Calculated properties

hexagonal Au3Cu2Zn3 (space group P-62m), (10-10) surface, 6.0 Å film by PET-OMat-S (machine-learned potential) -> E_surf 0.9 J/m²
tetragonal Na4InBr5 (space group I4/m) by DFT-PBEsol -> effective mass of electrons 0.42 m_e
tetragonal Y3AgZn2 (space group P4/mmm) by DFT-PBEsol -> average volume per atom 22 Å3/atom
Mg2CdZnTe4 (space group Pmm2), neutral Zn-on-Te antisite (next to 2 Cd and 2 Mg), 32-atom cell, from the pure elements by r2SCAN+SOC -> formation energy 3.8 eV
cubic ScPt4Au (space group F-43m) by DFT (r2SCAN) -> Hill-averaged Poisson ratio 0.334, polycrystalline longitudinal elastic wave velocity vl 4.282 km s⁻¹, transverse wave speed cT in a polycrystalline solid 2.141 km s⁻¹, elastic Debye temperature θD 277.8 K
orthorhombic La2RhCo3As4 (space group C222) by hybrid DFT (HSE06) -> DOS within ~0.4 eV of EF 0.374 states/eV per atom, spin polarization around the Fermi energy -5.30 %, largest on-site spin moment 1.881 μB
RbCl2 (space group I4/mmm), Se substituting for Cl (6-fold site), 1 in 20 by DFT (LDA) -> total spin moment per cell 1 μB, largest on-site spin moment 0.711 μB
monoclinic Mn5BeTe6 (space group Cm) by hybrid DFT (HSE06) (remark: not the ground state) -> mean nearest-neighbour (NN) distance of beryllium for a coordination number of 4 2.487 Å, mean nearest-neighbour (NN) distance of manganese for a coordination number of 4 2.771 Å
monoclinic RbVCl6 (space group C2/m) by PET-OMat-S (machine-learned potential) (remark: doubtful: it relaxed to a cell whose proportions differ from the given one's by over 8%) -> lowest optical-branch frequency at the BZ center (negative for an imaginary mode) 30.05 cm^-1
rhombohedral Ga3PSb2 (space group R3), neutral O interstitial, 24-atom cell, from the pure elements by DFT (LDA) (remark: doubtful: it includes the strain energy of another functional's geometry) -> formation energy -2.4 eV
orthorhombic TaTiCu3Ga (space group Amm2) by DFT-PBEsol (remark: doubtful: it relaxed to a cell whose proportions differ from the given one's by over 8%) -> average volume per atom 14 Å3/atom
cubic Ba2ScFeO6 (space group Fm-3m) by N12 (remark: not the ground state) -> calculated HOMO-LUMO gap 0.000 eV
Ca2Mg3Ir (space group P63/mmc), (10-10) surface, 10.2 Å film by DFT-PBEsol -> calculated Eg 0.0 eV
monoclinic Mg4Pd2Sn5 (space group P2/m), neutral native Mg interstitial, 33-atom cell, from the pure elements by hybrid DFT (HSE06) (remark: doubtful: it includes the strain energy of another functional's geometry) -> formation energy 0.8 eV
NaCrSe2 (space group R3m), As substituting for Se (site 2 of 2), 1 in 14 by DFT (r2SCAN) -> lattice parameter a 3.725 Å, length of lattice vector c 20.91 Å, average distance from the dopant site to its 3 nearest neighbors 2.535 Å, ΔV/V (per-atom volumes) -0.226 %
tetragonal MnIr4 (space group I4/m), (001) surface, 3.8 Å film by BLYP (remark: not the ground state) -> largest on-site spin moment 4.006 μB
trigonal Ni4Ag3In3 (space group P-3m1) by DFT (r2SCAN) -> lattice parameter a 4.294 Å, length of lattice vector c 10.40 Å
monoclinic In2Ge2O7, Cr incorporated on the In sublattice, 1 in 6 by DFT-PBEsol -> total spin moment per cell 3 μB, largest on-site spin moment 2.498 μB
triclinic Ba2LaRuO6 (space group P-1) by r2SCAN+D3(BJ) (remark: not the ground state) -> largest on-site spin moment 1.814 μB; vs expt.: ordered moment 1.96 μB (powder, for Ru, neutron diffraction)
Ca2MnO4 (space group Pbam) by r2SCAN+rVV10 -> net spin moment 0.4 μB/atom
Mo2Mn2VCo (space group C2/m) by AM05 -> DOS within ~0.4 eV of EF 1.241 states/eV per atom, mixing enthalpy with respect to R-3m Mo2Mn3Co and R-3m Mo2V3Co -34.12 meV per atom
monoclinic BaSbAs2 (space group C2/m) by LAK -> calculated Eg 0.0 eV
tetragonal CuIn5 (space group I4/mcm), Fe incorporated on the Cu sublattice, 1 in 4 by rMS-RPBEl -> spin polarization around the Fermi energy -11.06 %, total spin moment per cell 1.614 μB, largest on-site spin moment 2.156 μB
Pt2Pd3Zn2, slab model of the (100) surface, about 13 Å thick (on the ordered crystal's own axes) by DFT-PBEsol (remark: doubtful: the average over energy may be far from the value at the Fermi level itself, and can even change the other way) -> DOS within ~0.2 eV of EF 0.806 states/eV per atom
rhombohedral PtNi3O6 (space group R3), neutral vacant Ni site (site 3 of 3), 40-atom cell by PBEsol+DMFT -> largest paramagnetic-state d-shell local moment at long times 1.743 μB, max. d-shell μ_inst 1.845 μB
rhombohedral LiSr3NbO6 (space group R-3c), Pt incorporated on the Li sublattice, 1 in 4 by DFT-PBEsol -> substitution energy E_sub 4.5 eV
orthorhombic Cs4Cu3AgO4 (space group Fmm2) by hybrid DFT (HSE06) -> calculated Eg 2.5 eV
CdFeGe2O6 (space group C2/c) by TM -> net spin moment 0.0 μB/atom
hexagonal SiO2 (space group P6322), Pd incorporated on the Si sublattice, 1 in 12 by DFT-PBEsol -> total spin moment per cell 2 μB, largest on-site spin moment 0.886 μB
trigonal TiPt2S5Se (space group P3m1) by r2SCAN+D3(BJ) -> formation energy from the elements -0.8 eV/atom
monoclinic In2Ga2BAs5 (space group Cm) by DFT-PBEsol -> calculated HOMO-LUMO gap 0.090 eV
Cr (space group Pm-3n), (001) surface, 12.9 Å film by DFT (r2SCAN) -> workfunction 4.9 eV; vs expt.: Cr (Im-3m): work function 4.6 eV (average value)